Calculated properties

## La6CoHg2 (Amm2), (051) slab, nonmagnetic calculation
r²SCAN results
specific surface energy: 0.8 J m⁻²

## Fe2TiIn (Fm-3m)
revTPSS results
formation energy per atom: -0.1 eV per atom

## chalcopyrite ZnSnP2 (I-42d)
HSE results
κ_lat (a axis, 300 K, HSE06 BTE): 37.13 W/m·K
lattice thermal conductivity along the b axis at 300 K from the Boltzmann transport equation with HSE06: 37.13 W/m·K
c-axis κl at T = 300 K obtained by solving the BTE at the HSE06 level: 39.16 W/m·K
phonon mean free path at 50% cumulative lattice thermal conductivity at 300 K (BTE, HSE06): 435.3 nm
isotropic average of κl at 300 K in the absence of isotopic disorder (HSE06 Boltzmann transport calculation): 42.61 W/m·K
four-phonon scattering fraction for heat-carrying phonons at 300 K (BTE, HSE06): 13.0 %
observed: thermal conductivity 4.2 W/(m K) (polycrystal, 300 K, flash thermal diffusivity)

## OsSbTe (P2_1/c)
r²SCAN results
shear modulus G: 90 GPa
Young's modulus E: 220 GPa

## ZrIrSn (P-62m)
r²SCAN results
mass density: 11.54 g/cm3
formation energy with respect to competing phases: 18 meV atom⁻¹
cohesive energy: 6.14 eV per atom
total DOS at the Fermi energy: 0.15 per eV per atom

## Pm3Er (P63/mmc)
r²SCAN results
remark: 4f moments left out
largest atomic magnetic moment: 0.20 μ_B
Js: 0.00 T
absolute DOS spin polarization at EF: 0.00 %
energetic preference for ferromagnetism over the lowest-lying alternative ordering: -7 meV per magnetic atom

## ordered ZnTe0.75Se0.25 (R3m)
HSE results
calculated Eg (direct): 1.58 eV
mass density: 5.45 g/cm3
formation energy with respect to competing phases: 21 meV atom⁻¹

## LuBeGe (P-6m2)
r²SCAN results
shear modulus G: 90 GPa
Young's modulus E: 207 GPa

## Al4Se3 (Pnnm), (010) slab
r²SCAN+rVV10 results
specific surface energy: 0.4 J m⁻²

## BaGa2As2 (P21/c)
r²SCAN+rVV10 with the gap of HSE06, with independent particles results
largest principal refractive index in the long-wavelength limit: 3.49
oscillator energy in the single-oscillator model of refractive index dispersion: 3.5 eV

## CrVO4-type InPO4 (Cmcm)
HSE results
calculated band gap: 4.5 eV
observed: band gap 4.5 eV (orthorhombic)

## β-VTeO4
r²SCAN results
formation energy per atom: -1.9 eV per atom

## CrSi2-type TaGe2
r²SCAN results
mass density: 11.27 g/cm3
formation energy with respect to competing phases: 26 meV atom⁻¹
cohesive energy: 5.41 eV per atom
total DOS at the Fermi energy: 0.39 per eV per atom
observed: density 11.392 g/cm³ (CrSi2 type, X-ray density)

## MnFe2O4 (Imma)
r²SCAN+U results
largest atomic magnetic moment: 4.09 μ_B
Js: 0.76 T
energetic preference for ferromagnetism over the lowest-lying alternative ordering: -282 meV per magnetic atom
observed: MnFe2O4 (Fd-3m): saturation magnetisation 0.515 T (298 K); MnFe2O4 (spinel, Fd-3m): ordered moment 4.6 μB (for Mn, 4.2 K, tetrahedral A-site average, about 81% Mn, rest Fe, neutron diffraction)

## SrAl3Si (I4mm)
r²SCAN results
calculated band gap: 0.0 eV

## Rb2CdSnO4 (I-4)
r²SCAN results
electronic part of the relative permittivity (εel): 3.30
lowest zone-center optical phonon frequency: 69 cm^-1
maximum phonon frequency ω_max at Γ (with NAC): 682 cm^-1
average frequency of the IR-active modes: 100 cm^-1

## Ag2BeSnS4 (I-42m)
PBEsol, with the gap widened to HSE06's results
ion-clamped dielectric constant (Eg increased to the HSE06 value): 6.9
static dielectric constant with the band gap corrected to the HSE06 value: 10.2

## Zn2SnSe4 (I-42m)
r²SCAN results
shear modulus G: 22 GPa
Young's modulus E: 55 GPa

## MgHfO3 (R-3), temperature: 300
r²SCAN results
largest principal value of the r2SCAN BTE lattice thermal conductivity tensor at 300 K: 9.49 W/m·K
average lattice thermal conductivity κL at 300 K without isotope scattering (Boltzmann transport equation, r2SCAN): 9.43 W/m·K
Γ_4ph/Γ_total of heat-carrying phonons at 300 K (r2SCAN, BTE): 5.0 %
Λ50 at 300 K (phonon BTE, r2SCAN): 86.3 nm
lattice thermal conductivity along the a axis at 300 K from the Boltzmann transport equation with r2SCAN: 9.31 W/m·K
phonon thermal conductivity along b at 300 K from r²SCAN Boltzmann transport calculations: 9.31 W/m·K

## TiNiGa (P-62m)
r²SCAN+rVV10 results
mass density: 7.24 g/cm3
formation energy with respect to competing phases: -33 meV atom⁻¹
cohesive energy: 4.88 eV per atom
total DOS at the Fermi energy: 0.53 per eV per atom

## CsMgGaF6 (Imma)
HISS results
calculated HISS band gap: 9.51 eV
offset of the lowest direct gap above the band gap calculated with HISS: 0.13 eV

## Cu2InBS4 (I-4)
r²SCAN results
compression modulus: 92 GPa

## PtSbTe (P2_13)
r²SCAN results
compression modulus: 101 GPa

## Pr3CuN3 (P4/mmm)
r²SCAN+rVV10, with independent particles results
193 nm k value of the film: 1.50
film RI at 193 nm: 2.28